Mn3Fe4Co (C2/m), +1% uniaxial strain along [100]; PBEsol; magnetic moment 1.70 μB per atom
PbO (Pmn2_1); rev-vdW-DF2 (remark: doubtful); volume 19.1 Å³ per atom; vs experiment: PbO (P4/nmm): volume = 19.83 Å³/atom (295 K, diffraction)
ordered Zr0.5Ti0.5S2 (P-3m1), -2.4% biaxial strain in the (0001) plane; LDA (remark: without LO-TO splitting); highest zone-center phonon 395 cm⁻¹
TaZrSi2 (R-3m); MACE-MPA-0 (machine-learned potential); bulk modulus 128 GPa
Hf2VN3 (P-3m1), on the lattice of Hf2ZrN3; WC; density of states within about 0.2 eV of the Fermi level 0.536 states/eV per atom
Co2Si (P6_3/mmc); PBEsol; density of states within about 0.2 eV of the Fermi level 0.968 states/eV per atom
CuFeRh2F12 (P-1); PBE (remark: doubtful: the gap is so narrow that the bands may be crossed or inverted); computed band gap 0.05 eV
Ta2Mo2S7Se (P3m1), +0.75% biaxial strain in the (0001) plane; LDA; density of states within about 0.4 eV of the Fermi level 0.330 states/eV per atom
ordered In0.75Ga0.25P0.75As0.25 (Pmm2), +2.4% biaxial strain in the (001) plane, other dimensions held; PBEsol; energy relative to the unstrained cell 11.82 meV/atom; mean in-plane stress, positive in tension 3.211 GPa
ordered Mg0.5Zn0.5SiO3 (R3), +1% biaxial strain in the (10-10) plane; rigid-ion Morse (force field); energy relative to the unstrained cell 1.988 meV/atom; mean in-plane stress, positive in tension 3.320 GPa
ordered Ba0.5Sr0.5TiO3 (R3m), -2% biaxial strain in the (0001) plane; PET-MAD-S 1.6 (machine-learned potential); volume 12.1 Å³ per atom
ordered Hf0.625Zr0.375N (Cm), -3% uniaxial strain along [010]; PBEsol; longest distance from Zr to its first shell of neighbours 2.313 Å; mean transverse strain 0.882 %
covellite CuS (P6_3/mmc); r²SCAN+D3(BJ); computed band gap 0.00 eV
GeSn3C6 (R3m); LDA; volume 12.4 Å³ per atom
KMgScN2 (P-4m2), +1.6% uniaxial strain along [001]; AM05 (remark: without LO-TO splitting); highest zone-center phonon 505 cm⁻¹
TiNbWN3 (Imm2); PET-OMat-S (machine-learned potential) (remark: without LO-TO splitting); highest zone-center phonon 601 cm⁻¹
ordered Na0.5Li0.5FeP (P4mm), -0.5% biaxial strain in the (001) plane; PBEsol; volume 14.7 Å³ per atom
Nb2O5 (Pmmn); PBEsol; computed smallest direct gap 2.896 eV; vs experiment: Nb2O5 (orthorhombic, Pbam): band gap = 3.5 eV
t-ZrO2, +2% uniaxial strain along [001]; GW (G0W0 from PBE); computed band gap 5.63 eV; vs experiment: unstrained ZrO2 (tetragonal, P42/nmc): band gap = 5.8 eV
bcc Ta; PBEsol; density of states within about 0.2 eV of the Fermi level 1.310 states/eV per atom; mean Fermi velocity 6.089 10⁵ m/s
SnSi5 (P3m1), +2.4% biaxial strain in the (0001) plane; LDA; volume 22.6 Å³ per atom
ZnAl2 (P-3m1), -3% biaxial strain in the (0001) plane; PET-OMAD-S (machine-learned potential) (remark: without LO-TO splitting); highest zone-center phonon 266 cm⁻¹
RePt3SSe7 (P3m1); LDA; density of states within about 0.4 eV of the Fermi level 0.394 states/eV per atom
AlGa5Se6, sheet, -0.75% biaxial strain in its plane; PBEsol; computed smallest direct gap 2.132 eV
K2MgPbO4 (F-43m); mBJ; electron effective mass 0.58 electron masses
MgCuO2 (P-6m2), -1% biaxial strain in the (0001) plane; r2SCAN (remark: doubtful: the k-mesh, or the interpolation on it, may be too coarse); energy relative to the unstrained cell 1.751 meV/atom
SnZrSe3Te (P21/m); PBE+D3(BJ); volume 26.6 Å³ per atom
Nb, at 2 GPa; SCAN; volume 17.6 Å³ per atom; vs experiment: Nb (Im-3m) at ambient pressure: volume = 17.98 Å³/atom (diffraction)
NbW3S7Se (Pm), +2% biaxial strain in the (001) plane, other dimensions held; r²SCAN+rVV10 (remark: doubtful: the average over energy may be far from the value at the Fermi level itself, and can even change the other way); density of states within about 0.4 eV of the Fermi level 0.214 states/eV per atom
ordered Cd0.25Hg0.25Zn0.5S (Cm); PBE0@PBE; computed smallest direct gap 2.542 eV
Sc5In2N7 (R-3m), +2.25% biaxial strain in the (0001) plane; PET-OMat-S (machine-learned potential); energy relative to the unstrained cell 15.20 meV/atom; mean in-plane stress, positive in tension 8.800 GPa
Fe2Co3PdNi2 (Pmm2); PBE; lattice constant a 3.617 Å; lattice constant b 3.645 Å; lattice constant c 7.111 Å; density 9.072 g/cm³; mean distance to the nearest neighbour 2.501 Å